DFT results

When the (001) surface of lanthanum tritelluride (LaTe$_{3}$) (P2$_{1}$/m, No. 11) is calculated with vdW-DF-cx, the surface energy is 0.26 J/m².

When GaMn$_{4}$S$_{4}$Se$_{4}$ (F$\bar{4}$3m, No. 216) is calculated with r²SCAN+rVV10, the ΔE$_{f}$ is -0.77 eV per atom.

When the (0001) surface of C$_{2}$Mo$_{2}$Zr (R$\bar{3}$m, No. 166) (sites: 2) is calculated with the study of adsorption in the RPA (on RPBE's orbitals and structures), the RPA energy of atop CO relative to its most stable non-atop site is -0.01 eV.

When As$_{21}$Cs$_{8}$Mg$_{32}$Sb$_{3}$ (P4mm, No. 99) is calculated with DFT (r2SCAN), the net spin moment is 0.00 μ_B/atom.

We ran DFT (r2SCAN) on N$_{4}$Sm$_{3}$Ta (C2/c, No. 15) and found that its theoretical density is 10.05 g/cm3 and its density of states at the Fermi energy is 0.215 per eV per atom.

When Te on I's site in Al2PI2Br (I-42d) is calculated with the study of a defect (r²SCAN, along one configuration coordinate), the full width at half maximum of the defect emission at 300 K is 0.37 eV and the defect electron-phonon coupling strength (Huang-Rhys S) is 14.3.

We ran DFT (r2SCAN) on lithium tetraselenophosphate (Li$_{3}$PSe$_{4}$) (Pmn2$_{1}$, No. 31) and found that its net spin moment is 0.00 μ_B/atom.

When the (111) surface of BCoFe (P4/mbm, No. 127) is calculated with DFT (r2SCAN), the surface energy is 2.81 J/m².

We ran r²SCAN+rVV10 on Al$_{3}$BiTi$_{4}$ (P4/nmm, No. 129) and found that its B$_{0}$ is 68 GPa.

We ran r²SCAN+rVV10 on the (100) surface of STe$_{2}$ (C2, No. 5) and found that its surface energy is 0.26 J/m².

When potassium hexafluoromolybdate(III) (K$_{3}$MoF$_{6}$) (Ia$\bar{3}$, No. 206) is calculated with DFT (r2SCAN), the shear modulus of elasticity is 11 GPa and the elastic modulus is 30 GPa.

We ran HSE06+D3 on cubic gallium nitride and found that its calculated band gap E$_{g}$ is 3.17 eV. Experiment gives it a band gap of 3.28 eV.

When the (0001) surface of LaTaNi2Si2 (P63/mmc) (no spin) is calculated with DFT (r2SCAN), the surface energy is 1.41 J/m².

When N$_{5}$TaY$_{4}$ (I4, No. 79) is calculated with DFT (r2SCAN), the ΔE$_{f}$ is -1.78 eV per atom.

We ran r²SCAN+rVV10 on K2AgSb (Cmcm) and found that its ΔE$_{f}$ is -0.48 eV per atom.

We ran DFT (r2SCAN) on Ag$_{6}$O$_{8}$Re$_{2}$STe (P2$_{1}$, No. 4) and found that its net spin moment is 0.00 μ_B/atom.